* AlB2-type uranium diboride: r2SCAN volume 11.1 Å^3/atom; vs lab value: volume = 11.28 Å³/atom (diffraction)
* Na2GaAlSn4 (space group P21): r2SCAN volume 27.1 Å^3/atom
* NaHf5Al4C8 (space group R-3m): r2SCAN volume 12.4 Å^3/atom
* Ni₂Be₃Si (space group No. 164): PBEsol volume 9.2 Å^3/atom